- Sr2SeCl2 in P-3m1, trigonal: r2SCAN+rVV10 calculated E_gap 3.96 eV
- lithium nitrate in R-3c, rhombohedral: HSE06 calculated E_gap 5.19 eV
- yttrium iridium silicide (YIrSi3) in I4mm, tetragonal: r²SCAN calculated E_gap 0.00 eV
- vacancy-ordered double perovskite Rb2HfCl6 in Fm-3m: HSE06 calculated E_gap 5.41 eV
- delafossite-type copper tantalum nitride, no spin: r²SCAN calculated E_gap 0.75 eV [lab value: CuTaN2 (R-3m): optical gap = 1.5 eV (powder, diffuse reflectance)]
- niobium(V) bromide in P-1, triclinic: HSE06+D3 calculated E_gap 2.44 eV [lab value: NbBr5 (phase not stated): band gap = 2.0 eV]
- Mn(SeH)2 in Fdd2, orthorhombic: HSE06 calculated E_gap 3.80 eV
- potassium lutetium mercury telluride (KLuHgTe3) in Cmcm, orthorhombic: HSE06 calculated E_gap 1.60 eV
- anhydrous calcium sulfate in Cmcm, orthorhombic: HSE06 calculated E_gap 7.55 eV
- intermetallic LaAuAl in P63/mmc, hexagonal: r²SCAN calculated E_gap 0.00 eV
- sodium nickel scandium oxide (NaNi2ScO6) in P21/m, monoclinic: PBE calculated E_gap 0.26 eV
- vanadium(IV) oxide in P21/c, monoclinic: r2SCAN+U calculated E_gap 0.64 eV [lab value: band gap = 0.6 eV]